First-principles data

| Compound | Space group | Case | Method | Mean atomic volume [A^3/atom] | measured |
|---|---|---|---|---|---|
| Cu2AuBeZn | I4mm, No. 107 | - | r2SCAN meta-GGA | 12.4 | - |
| Cu3Te2Se | P-3m1, No. 164 | no spin | r2SCAN meta-GGA | 22.8 | - |
| Pt2PbTe | P-6m2 | - | r2SCAN meta-GGA | 22.1 | - |
| MnPd4In | P2/m, No. 10 | - | r2SCAN meta-GGA | 15.7 | - |
| Ba2AlSbS5 | Pnma, No. 62 | - | HSEsol | 26.4 | - |
| CsScTeSe | P63mc | - | r2SCAN+rVV10 | 32.0 | - |
| ReGaSi | Fdd2, No. 43 | - | r2SCAN+rVV10 | 13.5 | - |
| Lu2CdSe4 | Fd-3m, No. 227 | - | r2SCAN+rVV10 | 27.1 | - |
| In2HfI6 | P21/c, No. 14 | - | r2SCAN+rVV10 | 38.9 | - |
| HfTe2 | P63mc | - | r2SCAN+D4 | 32.0 | - |
| Mg2Zr3N5 | C2/m, No. 12 | - | r2SCAN meta-GGA | 11.5 | - |
| Zr8B5AsN4 | P63/mmc, No. 194 | - | DFT (PBEsol) | 12.2 | - |
| La3Cu3Sb4 | I-43d, No. 220 | - | r2SCAN meta-GGA | 24.1 | - |
| NaNi2ScO6 | C2/m, No. 12 | - | r2SCAN+U+rVV10 | 12.0 | - |
| VNi12CuZn2 | P4/mmm, No. 123 | - | r2SCAN meta-GGA | 10.9 | - |
| Rb4Ir4Pt4Ge3SiAs4 | P4mm | - | r2SCAN meta-GGA | 23.3 | - |
| ordered Ba6Ga1.5Al0.5TeO12 | Pm, No. 6 | - | r2SCAN+rVV10 | 15.4 | - |
| AlAsSe3 | C2/m, No. 12 | - | r2SCAN+D4 | 28.7 | - |
| Hf6Ge7Se7 | C2/m, No. 12 | - | r2SCAN+rVV10 | 18.9 | - |
| PdHf8Ge3AsTe8 | R-3m, No. 166 | - | r2SCAN meta-GGA | 24.9 | - |
| Sr8Au2Se7 | R-3m, No. 166 | no spin | r2SCAN+rVV10 | 29.9 | - |
| Er6Mg23H | Fm-3m, No. 225 | no spin | r2SCAN meta-GGA | 23.3 | - |
| C3H3O3N3 | C2/c | - | r2SCAN+rVV10 | 9.5 | volume 10.08 Å³/atom (293 K, diffraction) |
| cubic perovskite BaSnO3 | - | - | r2SCAN meta-GGA | 14.1 | volume 13.87 Å³/atom (diffraction) |